DFT results

crystal & symmetry & case & functional & remark & result & expt. \\
\hline
GaMg₁₆Ba₂ & C2/m & - & r²SCAN & - & magnetic moment 0.00 μB per atom & - \\
Er2InTe & Cmcm & (010) surface & r²SCAN & - & E_vac − E_F 3.40 eV & - \\
(011)-oriented BaCsI₃ surface & Cmcm & - & r2SCAN+rVV10 & - & E_surf 0.23 J/m² & - \\
V₃S₄ & C2/m & - & r2SCAN+rVV10 & - & mass per unit volume 4.08 g cm⁻³; cohesive energy 5.20 eV per atom; density of states at the Fermi level 0.069 per eV per atom & - \\
In₂AgAsSe₂ & I4̄m2 & - & r²SCAN & - & minimum site-exchange energy of two unlike atoms 0.53 eV & - \\
AlAgGeSe₄ & I4̄ & - & HSE06 & - & calculated E_g 2.46 eV & AlAgGeSe4 (phase not stated): band gap = 2.02 eV \\
C15 Ir₂Lu & - & - & r²SCAN & - & calculated E_g 0.00 eV & band gap = 0 eV (a metal, no gap) \\
Yb3Ge5 & P-62m & (11-21) surface & r²SCAN & on the first side of (11−21), N next to Yb, H to Ge and Yb & r2SCAN NH₃* dissociation barrier 0.83 eV; TS energy for NH₃ bond scission calculated with the r2SCAN meta-GGA -0.157 eV; r2SCAN dissociative adsorption energy of NH₃ (adjacent fragments) -0.96 eV & - \\
BaSe2S & P-421m & - & r²SCAN & - & calculated E_g 1.31 eV & - \\
ε-Cu3Sn & Pmmn & - & r²SCAN & - & α_V/3 at 300 K (r2SCAN, full QHA) 22.6 ×10⁻⁶ K⁻¹; percentage of the positive CTE contribution offset by negative-Grüneisen modes at 300 K (r2SCAN) 0.00 % & linear thermal expansion coefficient = 19 10⁻⁶/K (polycrystal, 293 K, push-rod dilatometry from -50 to 200 C) \\
ZnHfF6 & Fm-3m & - & PBE0 & - & calculated E_g 9.42 eV & - \\
InF & Pbcm & - & r2SCAN+rVV10 & - & magnetic moment 0.00 μB per atom & - \\
HfY₄N₅ & I4/m & - & the RPA on formation and cohesion (on r2SCAN's orbitals) & - & RPA-calculated E_form -1.91 eV per atom; RPA cohesive energy 6.64 eV per atom & - \\
NiPr₂BaO₅ & Immm & - & r2SCAN+U & - & energy to create one oxygen vacancy on a crystal facet 4.99 eV & - \\
Al₇BeCu₈O₁₆ & R3̄m & - & B3LYP & - & mean atomic volume 10.0 Å³/atom & - \\
ScZr4N4 & C2/m & rich: N & r²SCAN & - & surface energy γ of the lowest-energy face in its most stable termination at the nitrogen-rich limit 1.56 J/m²; Φ (lowest-energy face, lowest-energy termination, N-rich limit) 2.73 eV & - \\
PbPt₇S₈O₃₂ & P1̄ & - & HSE06 & - & calculated E_g 3.55 eV & - \\
(110)-oriented LiGe₂N₃ surface & Cmc2₁ & - & r2SCAN+rVV10 & about 0.4 eV more on a face of like energy & electron affinity at the semilocal level 2.53 eV; IE (semilocal DFT) 6.01 eV & - \\
Bi₅S₇ & C2/m & - & r²SCAN & - & elongation of the equilibrium crystal shape 1.4; equilibrium morphology flatness 1.095; percentage area of the main crystallographic form in the equilibrium habit 23 %; mean surface energy of the equilibrium morphology 0.20 J/m²; energy of formation for a particle 5 nanometres in size -0.303 eV per atom; sphericity (Wulff construction) 0.90 & - \\
CuMg31O32 & P4/mmm & - & r²SCAN & the magnetic order is undecided & highest magnetic moment on any atom 0.69 μ_B; saturation magnetisation μ_0M_s 0.02 T; min(E_non-FM) − E_FM 0.0 meV per magnetic atom & - \\
(010)-oriented Ni₈Si₂P surface & C2/m & treated as non-magnetic & r²SCAN & - & E_vac − E_F 4.94 eV & - \\
Nb₂CaO₄ & Pbcm & - & r2SCAN+U, scaled to measurement & - & r2SCAN+U-derived photon energy of Mn(II) emission 1.90 eV & - \\
CdCu₂GeTe₂S₂ & C2 & - & a fit to the RPA's screening (on r2SCAN's bands) & - & inverse screening length 1.22 Å⁻¹ & - \\
Bi12GeO20 & I23 & - & DD-r2SCANH with spin-orbit coupling & - & calculated E_g 3.76 eV & band gap = 3.2 eV (single crystal) \\
Mo₄Gd₄O₁₁ & Pbam & neutral V_Mo & r2SCAN+U & - & change in net spin moment caused by a single vacancy 4 μ_B & - \\
BeSiO₃ & P2₁ & - & r2SCAN+rVV10 & - & mass per unit volume 2.71 g cm⁻³; formation energy with respect to competing phases 93 meV/atom; cohesive energy 6.39 eV per atom & - \\
Mg2SnSe4 & Pnma & - & DD-RSH-CAM with spin-orbit coupling & - & calculated E_g^dir − E_g (DD-RSH-CAM) 0.00 eV & - \\
CdMg₁₅B₁₄₄N₁₆ & R3m & - & r²SCAN & - & E_f -0.42 eV per atom & - \\
IrRu₅ & P6̄2m & - & r²SCAN & - & magnetic moment 0.00 μB per atom & - \\
Ni2CrS4 & Imma & (121) surface & r²SCAN & - & E_surf 0.84 J/m² & - \\
MnTa₂ & I4/mmm & - & r²SCAN & - & mass per unit volume 14.89 g cm⁻³; formation energy with respect to competing phases 18 meV/atom; cohesive energy 6.45 eV per atom; density of states at the Fermi level 0.35 per eV per atom & - \\
TiRb₂Br₄F₂ & I4/mmm & - & HSE06+D3 & - & E_f -2.22 eV per atom & - \\